DFT results

CdCl4OTl4 (I4/mmm) | rev-vdW-DF2 | cell length a: 11.19 Å | lattice parameter c: 4.767 Å
Al3As7GaIn3 (Cm), sulfur-for-arsenic substitution (S_As) (site 3 of 7), site fraction 1/21 | PBEsol | cell length a: 7.176 Å | lattice parameter b: 4.155 Å | lattice parameter c: 23.70 Å | average distance from the dopant site to its 4 nearest neighbors: 2.507 Å | relative variation of the volume per atom: 0.177 %
B1 scandium nitride | PBEsol | cell length a: 4.465 Å [experiment: a = 4.502 Å (rocksalt)]
MoSe2TaTe2 (P3m1), bromine-for-tellurium substitution (Br_Te) (next to 3 Ta), site fraction 1/8 | r2SCAN+D3(BJ) | cell length a: 3.471 Å | lattice parameter c: 13.55 Å | average distance from the dopant site to its 3 nearest neighbors: 2.707 Å | relative variation of the volume per atom: -1.016 %
chromia (R-3c) | PBEsol | cell length a: 4.842 Å | lattice parameter c: 13.73 Å [experiment: a = 4.96, c = 13.584 Å]
WO3 (P-421m), N substituting for O (next to 1 W), 4.17% N | r2SCAN | cell length a: 7.592 Å | lattice parameter c: 3.916 Å | mean dopant–nearest-neighbour distance: 1.837 Å | relative variation of the volume per atom: 0.609 %
CoTe (P63/mmc), Fe substituting for Co, 6.25% Fe | PBEsol (remark: doubtful) | cell length a: 3.847 Å | lattice parameter c: 5.209 Å | average distance from the dopant site to its 8 nearest neighbors: 2.580 Å | relative variation of the volume per atom: -0.095 %
As2CsTe7V (C2) | PBE | cell length a: 10.77 Å | lattice parameter b: 11.71 Å | lattice parameter c: 7.618 Å | crystallographic density Dx: 4.314 g/cm^3 | mean nearest-neighbor separation: 2.769 Å | β (conventional cell): 100.6 degrees
CoNi2PtSi4 (P2_1/m) | PBE | cell length a: 5.242 Å | lattice parameter b: 3.381 Å | lattice parameter c: 11.66 Å | crystallographic density Dx: 7.776 g/cm^3 | mean nearest-neighbor separation: 2.315 Å | β (conventional cell): 90.20 degrees
CdCoGeNi (P4mm) | PBEsol | cell length a: 2.845 Å | lattice parameter c: 6.518 Å | crystallographic density Dx: 9.529 g/cm^3 | mean nearest-neighbor separation: 2.499 Å | shortest interatomic distance: 2.386 Å
Zn2SiO4 (I-42d) | r2SCAN | cell length a: 7.013 Å | lattice parameter c: 6.441 Å [experiment: a = 7.007, c = 6.464 Å (diffraction structure refinement)]
Nb5S2Se2 (C2/m) | PBEsol | cell length a: 13.59 Å | lattice parameter b: 3.345 Å | lattice parameter c: 9.467 Å | crystallographic density Dx: 7.251 g/cm^3 | mean nearest-neighbor separation: 2.526 Å | β (conventional cell): 133.0 degrees
ordered SrZr0.5Ti0.5O3 (I4/m) | PBEsol | cell length a: 5.610 Å | lattice parameter c: 8.077 Å | crystallographic density Dx: 5.361 g/cm^3 | mean nearest-neighbor separation: 2.096 Å | shortest interatomic distance: 1.958 Å
TaNbCN (R3m) | PBEsol | cell length a: 3.127 Å | lattice parameter c: 15.36 Å
hexagonal cadmium telluride | PBEsol | cell length a: 4.589 Å | lattice parameter c: 7.525 Å [experiment: a = 4.57, c = 7.47 Å]
ordered Si0.75Ge0.25O2 (Cmmm), aluminum-for-silicon substitution (Al_Si) (site 2 of 2), site fraction 1/6 | r2SCAN | cell length a: 5.993 Å | lattice parameter b: 6.079 Å | lattice parameter c: 5.481 Å | average distance from the dopant site to its 6 nearest neighbors: 1.862 Å | relative variation of the volume per atom: 1.872 %